Compound, Symmetry, Method, Remark, E_f [eV per atom], experimental value
BeCd3S4, I-42m, DFT-PBEsol, -, -0.74, -
Mo4SiCN2, "Pmm2, orthorhombic", rev-vdW-DF2, doubtful: it includes the strain energy of another functional's geometry, -0.22, -
ZrKCs2OH5, "I4mm, tetragonal", DFT-PBEsol, -, -0.68, -
GaAsS4, I-4, PET-OMAD-S+D3(BJ) (machine-learned potential), doubtful: it relaxed to a cell whose proportions differ from the given one's by over 8%, -0.35, -
PdSi2, I4/mcm, DFT-PBEsol, -, -0.22, -
GaRbSbH, "P3m1, trigonal", SevenNet-0+D3(BJ) (machine-learned potential), -, -0.38, -
BaSeI, "Immm, orthorhombic", rVV10, -, -1.78, -
SnAu, "Pnma, orthorhombic", DFT-PBEsol, -, -0.20, "SnAu (P63/mmc): formation enthalpy = -30.51 kJ/mol, or -0.1581 eV/atom (273 K, liquid-metal solution calorimetry)"
Sc6RuP2, P-62m, DFT (LDA), -, -0.90, -
BiScSe3, "P21/m, monoclinic", optB88-vdW, doubtful: it includes the strain energy of another functional's geometry, -1.05, -
LuNa3I6, "R3, rhombohedral", PET-MAD-S 1.6+D3(BJ) (machine-learned potential), -, -1.73, -
SnGe3C8, P3m1, DFT-r2SCAN, -, 0.98, -
CuFeP, "P4/nmm, tetragonal", LAK, doubtful: it includes the strain energy of another functional's geometry, 0.04, -
VW, Fd-3m, RPA@r2SCAN, -, -0.06, -
PtCu5, P-62m, PET-OMat-S (machine-learned potential), -, -0.07, -
Ga4InAs5, "I-4m2, tetragonal", r2SCAN+D4, -, -0.42, -
BiInNa2Cl6, "R3, rhombohedral", SevenNet-l3i5 (machine-learned potential), -, -1.33, -
CuPtTi, "P4/nmm, tetragonal", MACE-MPA-0 (machine-learned potential), -, -0.59, -
MnCaSi2O6, "R-3, rhombohedral", DFT-r2SCAN, -, -2.62, "MnCaSi2O6 (clinopyroxene, C2/c): formation enthalpy = -2947.2 kJ/mol (298 K)"
InRb2SbTe4, "P2/m, monoclinic", DFT-PBEsol, -, -0.54, -
Zn2CuNiAg2Ti2, "P-4m2, tetragonal", DFT-r2SCAN, -, -0.07, -
Al4InAsSb4, "R3m, rhombohedral", DFT-HSE06, -, -0.31, -
In2Y2Se3S3, "Cm, monoclinic", r2SCAN+D3(BJ), -, -1.52, -
MgZr3, P63/mmc, DFT-r2SCAN, -, 0.05, -